Calculated properties

We ran r2SCAN on MoAs2 (P-6m2) (on the lattice of CrAs2) and found that its computed band gap is 0.00 eV. Measurements on unstrained MoAs2 (C2/m) find a band gap of 0 eV (a metal, no gap). We ran M05 on beta-NaFeO2-type MgSiN₂ (uniaxial [100] strain of +1.2%) and found that its computed band gap is 6.90 eV. Experiment gives unstrained MgSiN2 (Pna21) a band gap of 5.6 eV (X-ray emission and absorption). When SbTeCl (C2/m, No. 12) is calculated with evGW0@PBEsol, the computed band gap is 0.92 eV. We ran TPSSh on GaS (R-3m, No. 166) (uniaxial [0001] strain of -0.5%) and found that its computed band gap is 2.25 eV. In the lab, GaS (3-layer polytype, R-3m) shows a band gap of 2.55 eV (film, room-temperature photoluminescence). We ran HSE06+D3(BJ) on Sn₃SSe₃Te₂ (P3m1, No. 156) (fixed Zr₃SSe₃Te₂ cell) and found that its computed band gap is 0.00 eV. We ran r2SCAN on Ba4P2O (Cmce) and found that its computed band gap is 1.28 eV. When Ca₄LaB₃O₁₀ (Cm, No. 8) (at p = 2.5 GPa) is calculated with GW (G₀W₀@HSE06), the computed band gap is 7.04 eV. We ran optB86b-vdW on Si2GeSn (R-3m) and found that its computed band gap is 0.00 eV. When BeCdGe₂Bi₄ (I-4, No. 82) is calculated with HISS, the computed band gap is 0.00 eV. We ran SCAN0 on Mg₂ZnI₆ (C2/m, No. 12) (fixed Mg₂CdI₆ cell) and found that its computed band gap is 4.41 eV. When HfRh₂Zn (Immm, No. 71) is calculated with HSE06, the computed band gap is 0.00 eV. We ran SOGGA on YLaSi₂ (Pmc2₁, No. 26) and found that its computed band gap is 0.00 eV. When BaMgSO (Cmcm, No. 63) is calculated with EV93, the computed band gap is 3.09 eV. When Zr₂RuGe (P2₁/m, No. 11) is calculated with HSE06, the computed band gap is 0.00 eV. When Ga₅Sb₃Te₃ (Pmm2, No. 25) (fixed Al₅Sb₃Te₃ cell) is calculated with PBEsol, the computed band gap is 0.00 eV. When Ca2Rh3 (Immm) is calculated with PBEsol, the computed band gap is 0.00 eV. We ran HSE06 on LuGaNb2O8 (Cm) and found that its computed band gap is 4.86 eV. We ran PBEsol on Al₆Si₅ (R-3c, No. 167) (biaxially strained by -2.4% in the (0001) plane) and found that its computed band gap is 0.24 eV. When CuP (Cmcm) is calculated with r2SCAN, the computed band gap is 0.00 eV. When Sr₂Ta₂O₇ (Cmcm, No. 63) is calculated with evGW0@r2SCAN, the computed band gap is 5.04 eV. In experiments on it, the band gap is 4.6 eV (powder). We ran HSE06 on ZnAu₂GeS₂Se₂ (C2, No. 5) and found that its computed band gap is 1.46 eV. We ran evGW@r2SCAN on Sr₃Ti₂SnO₉ (P-3m1, No. 164) (uniaxial [11-20] strain of -3.6%) and found that its computed band gap is 5.30 eV. We ran rev-vdW-DF2 on MoPd (Pmma, No. 51) and found that its computed band gap is 0.00 eV. We ran PBEsol on Al4GaN5 (R-3m) and found that its computed band gap is 3.19 eV.